First-principles data

1. W2Mo2S5Se3, sheet, +1.2% uniaxial strain in its plane, at right angles to a shortest lattice vector: GGA-PBEsol (remark: doubtful) CBM depth below vacuum 3.65 eV
2. GeSb2Se4 (space group I-4m2): rSCAN mean atomic volume 26.1 A^3/atom
3. Pd2SnGe (space group Pmn21), -3% uniaxial strain along [100]: TPSS D(E) averaged from about 0.2 eV below to about 0.2 eV above EF 0.250 states/eV per atom
4. cubic strontium titanate (space group Pm3̄m), external pressure of 6 GPa: PBEsol0 calculated Eg 4.03 eV [experimental value: SrTiO3 (Pm-3m) at ambient pressure: band gap 3.2 eV (powder, photoelectrochemical photocurrent spectrum)]
5. NiCo₂B (space group Pnma), +2.25% biaxial strain parallel to (001): PET-OMat-S (machine-learned potential) mean atomic volume 9.6 A^3/atom
6. zincblende beryllium selenide: PET-MAD-S 1.6+D3(BJ) (machine-learned potential) mean atomic volume 16.9 A^3/atom
7. SmPd₂Ga₂ (space group I4/mmm), +1% biaxial strain parallel to (110): LDA D(E) averaged from about 0.2 eV below to about 0.2 eV above EF 2.406 states/eV per atom, spin polarization near the Fermi level 78.62 %, largest atomic spin magnetic moment 5.462 μ_B, E(ε) − E(0) 1.745 meV/atom, mean in-plane stress σ∥ (positive = tensile) 1.653 GPa
8. SmY₂O₄Cl (space group P4/mmm): r²SCAN calculated Eg 0.00 eV
9. HfTi₃N₂ (space group Amm2), under uniaxial strain of +0.5% in the [010] direction: RPBE mean atomic volume 13.6 A^3/atom
10. α-cristobalite silica (space group P4₁2₁2), +0.75% biaxial strain parallel to (001): GGA-PBEsol (001) out-of-plane strain 0.272 %
11. sodium niobate (space group R3c): GGA-PBE B0 101 GPa [experimental value: NaNbO3 (Pbcm): bulk modulus 157.5 GPa (298 K)]
12. NbTiN₂ (space group P4/mmm), (100) in-plane biaxial strain of +2%, no out-of-plane cell relaxation: GGA-PBEsol average nearest-neighbor distance ⟨dNN⟩ 2.170 Å, min. N–1NN distance 2.170 Å, d_max from N to its first coordination shell 2.195 Å